DFT results

Q: What does r²SCAN give for Ba<sub>6</sub>Si in P2<sub>1</sub>/m?
A: The formation energy per atom is -0.19 eV per atom.

Q: What does r2SCAN+U give for CrReO<sub>4</sub> in P2/c?
A: The theoretical bandgap energy is 0.43 eV.

Task: estimate the r²SCAN result for YCu<sub>2</sub>Si in Cmcm.
Answer: total magnetic moment per atom 0.00 μB per atom

Task: estimate the r²SCAN result for Cu<sub>12</sub>Fe<sub>17</sub>RuO<sub>40</sub> in P-1.
Answer: bulk modulus B<sub>0</sub> 170 GPa

Task: estimate the r²SCAN result for a (121) slab of perovskite ErScO<sub>3</sub> (remark: 4f levels left out).
Answer: ionization energy 6.29 eV

Task: estimate the r2SCAN, harmonic result for Mg2SiO4 in P1.
Answer: minimum optical phonon frequency at q = 0 (r2SCAN, imaginary given as negative) 71 cm-1, r2SCAN maximum zone-center phonon frequency without the nonanalytic correction 1229 cm-1, softest cell-doubling zone-boundary phonon in r2SCAN (imaginary frequencies given as negative) 39 cm-1, r2SCAN imaginary soft-mode frequency (most negative value, 0 if none) 0 cm-1, highest phonon frequency calculated with r2SCAN 1274 cm-1 and first moment of the normalized r2SCAN phonon density of states 466 cm-1
In the lab, Mg2SiO4 (Fd-3m) shows a highest zone-centre phonon of 834 cm⁻¹ (Raman).

Task: estimate the r²SCAN result for Mn<sub>3</sub>Co<sub>2</sub>Ge<sub>5</sub> in C2/m.
Answer: density 7.44 g cm⁻³, energy above the convex hull of competing phases 102 meV atom⁻¹, cohesive energy 3.93 eV per atom and DOS at E<sub>F</sub> 0.47 per eV per atom

Task: estimate the r²SCAN result for the (011) surface of Sn4Ge in Imma.
Answer: surface energy γ 0.76 J m-2

Q: What does r²SCAN give for Hf<sub>2</sub>MnIn in P4/mmm?
A: The density is 11.81 g cm⁻³, the energy above the convex hull of competing phases is 78 meV atom⁻¹, the cohesive energy is 4.73 eV per atom and the DOS at E<sub>F</sub> is 0.24 per eV per atom.

Task: estimate the r²SCAN result for Pt<sub>3</sub>HgCd<sub>2</sub> in Cmmm.
Answer: G-modulus 48 GPa and E 130 GPa

Task: estimate the HSE result for marcasite lithium superoxide.
Answer: theoretical minimum vertical gap between the valence and conduction bands 2.38 eV

Q: What does r²SCAN give for Tl2BaGeTe4 in P-421c?
A: The formation energy per atom is -0.72 eV per atom.

Q: What does r2SCAN+rVV10 give for NiTeSe5 in P21?
A: The mean atomic volume is 24.8 Å³/atom.

Task: estimate the r²SCAN result for Ag<sub>2</sub>Se (silver(I) selenide) in C2/m.
Answer: bulk modulus B<sub>0</sub> 22 GPa

Task: estimate the r²SCAN result for Sr4NiRuO8 (strontium nickel ruthenium oxide) in Cmmm.
Answer: density 5.66 g cm⁻³, energy above the convex hull of competing phases 0 meV atom⁻¹, cohesive energy 5.27 eV per atom and DOS at E<sub>F</sub> 0.04 per eV per atom

Q: What does r²SCAN give for ReSi<sub>2</sub>O<sub>6</sub> in P-31m?
A: The density is 7.02 g cm⁻³, the energy above the convex hull of competing phases is 180 meV atom⁻¹ and the cohesive energy is 6.15 eV per atom.

Task: estimate the r2SCAN+rVV10 result for BiNbO<sub>4</sub> (bismuth niobate) in Cmcm.
Answer: density 7.26 g cm⁻³ and cohesive energy 5.77 eV per atom
In the lab, BiNbO4 (phase not stated) shows a density of 7.297 g/cm³ (from XRD lattice parameters).

Task: estimate the r²SCAN result for Mn<sub>4</sub>IrPt<sub>2</sub>Ga in I-4m2.
Answer: G-modulus 68 GPa and E 179 GPa

Task: estimate the r²SCAN result for MgVCrCuZnSn in Cmcm.
Answer: total magnetic moment per atom 0.00 μB per atom

Task: estimate the r2SCAN+rVV10 result for Ag<sub>4</sub>WTe<sub>4</sub> in P-1.
Answer: formation energy per atom -0.05 eV per atom

Q: What does r2SCAN+rVV10 give for BiGaZrO<sub>5</sub> in I4/mmm?
A: The formation energy per atom is -2.35 eV per atom.

Task: estimate the r²SCAN result for BaIr<sub>2</sub>O<sub>5</sub> in P4/mmm.
Answer: maximum atomic magnetic moment μ<sub>max</sub> 0.37 μB, magnetisation μ<sub>0M</sub> 0.00 T, absolute spin polarisation at the Fermi level 0.00 % and E(lowest non-FM order) − E(FM) -6 meV per magnetic atom

Task: estimate the r²SCAN result for La5As4H in I4/m.
Answer: density 5.80 g cm⁻³, energy above the convex hull of competing phases 59 meV atom⁻¹, cohesive energy 4.87 eV per atom and DOS at E<sub>F</sub> 0.46 per eV per atom

Q: What does r²SCAN give for Zn2MoO5 in Immm?
A: The theoretical minimum vertical gap between the valence and conduction bands is 1.65 eV.